formula	space group	functional	remark	result	expt.
spinel-type zinc potassium cyanide	-	DFT (LDA)	-	formation energy from the elements -0.10 eV/atom	formation enthalpy -100 kJ/mol (298 K)
vanadium aluminium carbide MAX phase	-	B3LYP	-	elastic stiffness coefficient c33 321 GPa; elastic stiffness coefficient c44 147 GPa; elastic stiffness coefficient c66 141 GPa	-
orthorhombic Mg2GeSe4	#62	DFT-HSE06	-	computed VBM–CBM gap 2.46 eV	band gap 2.02 eV (orthorhombic, single crystal)
monoclinic manganese tetraboride	#14	revPBE	-	a-axis length 5.460 angstrom; lattice parameter b 5.372 angstrom; length of lattice vector c 5.493 angstrom; unit-cell angle β 114.77 degrees	a = 5.896, b = 5.367, c = 5.503 Å (monoclinic, P2_1/c setting, powder XRD, on the paper's own axes)
AlB2-type MnB2	P6/mmm	SCAN	-	longitudinal wave velocity v_l 8.95 km/s; S-wave velocity V_S 5.60 km/s; T_D 913 K	Debye temperature 630 K (calorimetric, low temperature, acoustic modes only convention, low-temperature heat capacity)
wurtzite MgTe	P63mc	HSE06+D3	-	computed minimum direct band gap 3.56 eV	band gap 3.49 eV (β, wurtzite, direct)
orthorhombic Ba3ThSe7	#44	r²SCANh	-	volume 32.1 Å³ per atom	-
rocksalt muriate of potash	#225	B3LYP	of the electrons alone, at long wavelengths	RI 1.48; birefringence δ 0.000	refractive index 1.4567 (sylvite, at 10018.4 nm, in air)
huntite-type gadolinium ferroborate	-	DFT-PBEsol	in its own antiferromagnetic order	magnetization M 0.00 μB per atom	-
tetragonal Sr3Cu2Sc2O5S2	#139	HSEsol	-	a-axis length 4.034 angstrom; length of lattice vector c 25.626 angstrom	a = 4.076, c = 25.985 Å (diffraction)
α-terbium metal	-	B3LYP	-	a-axis length 3.672 angstrom; length of lattice vector c 5.826 angstrom	a = 3.606, c = 5.697 Å (α, 298 K)
tetragonal potassium dioxide	-	DFT-PBE	-	volume 17.7 Å³ per atom	volume 18.16 Å³/atom (diffraction)